{"compound": "LaNiAsO", "space_group": "#129", "method": "r2SCAN", "calculated VBM–CBM gap [eV]": 0.00, "measured": "band gap = 0 eV (ZrCuSiAs type, a metal, no gap)"}
{"compound": "InGa3N4", "space_group": "Cm", "method": "HSE06", "calculated VBM–CBM gap [eV]": 2.22, "measured": "InGa3N4 (alloy, P63mc): band gap = 2.55 eV (film, 105 nm, 295 K, optical transmission)"}
{"compound": "CuTaO3", "space_group": "R-3c", "method": "HSE06", "calculated VBM–CBM gap [eV]": 2.20, "measured": "band gap = 2.23 eV (powder, diffuse reflectance)"}
{"compound": "Ti11SiO24", "space_group": "#5", "method": "r2SCAN+U", "calculated VBM–CBM gap [eV]": 2.69}
{"compound": "B20 ruthenium monosilicide", "method": "an optimally tuned hybrid with spin-orbit coupling", "calculated VBM–CBM gap [eV]": 0.28, "measured": "band gap = 0.31 eV (activated resistivity)"}
{"compound": "Sr3Cd2P2Se2", "space_group": "#166", "method": "HSE06", "calculated VBM–CBM gap [eV]": 1.89}
{"compound": "thallium(I) orthovanadate", "space_group": "#173", "method": "HSE06", "calculated VBM–CBM gap [eV]": 3.31}
{"compound": "Ir3PdSn4", "space_group": "#14", "method": "LDA", "calculated VBM–CBM gap [eV]": 0.00}
{"compound": "MnIrPd", "space_group": "P4/nmm", "method": "r2SCAN", "calculated VBM–CBM gap [eV]": 0.00}
{"compound": "K3SrCaY3Mn4O16", "space_group": "#11", "method": "HSE06", "calculated VBM–CBM gap [eV]": 2.25}
{"compound": "CoAlGe2Te6", "space_group": "#146", "method": "HSE06", "calculated VBM–CBM gap [eV]": 1.52}
{"compound": "In2VO4(AsO4)", "space_group": "#26", "method": "HSE06", "calculated VBM–CBM gap [eV]": 4.32}
{"compound": "terbium pyrogermanate", "space_group": "#12", "method": "r2SCAN", "remark": "4f levels left out", "calculated VBM–CBM gap [eV]": 4.67}
{"compound": "Cs3AlO3", "space_group": "#12", "method": "GW (G₀W₀@r2SCAN)", "calculated VBM–CBM gap [eV]": 5.10}
{"compound": "M-YTaO4", "space_group": "C2/c", "method": "evGW0", "calculated VBM–CBM gap [eV]": 6.62, "measured": "band gap = 5.0 eV (transmittance)"}
{"compound": "Sr2CoMnSi2O10", "space_group": "#14", "method": "r2SCAN", "calculated VBM–CBM gap [eV]": 0.35}
{"compound": "HfTiN", "space_group": "Cmmm", "method": "r2SCAN", "calculated VBM–CBM gap [eV]": 0.00}
{"compound": "Si3C3H4", "space_group": "Imm2", "method": "r2SCANh", "calculated VBM–CBM gap [eV]": 3.49}
{"compound": "Cs2Ba", "space_group": "P63/mmc", "method": "HSE06", "calculated VBM–CBM gap [eV]": 0.00}
{"compound": "La2SiC", "space_group": "#122", "method": "HSE06", "calculated VBM–CBM gap [eV]": 0.00}
{"compound": "AgAlSiS4", "space_group": "#82", "method": "HSE06", "calculated VBM–CBM gap [eV]": 4.02}
{"compound": "Mg6SbPN2", "space_group": "#225", "method": "HSE06", "calculated VBM–CBM gap [eV]": 1.99}
{"compound": "Au3SbS3", "space_group": "R3c", "method": "HSE06", "calculated VBM–CBM gap [eV]": 2.01}
{"compound": "Sc2HfPt3SnSb2", "space_group": "#119", "method": "an optimally tuned hybrid with spin-orbit coupling", "calculated VBM–CBM gap [eV]": 0.88}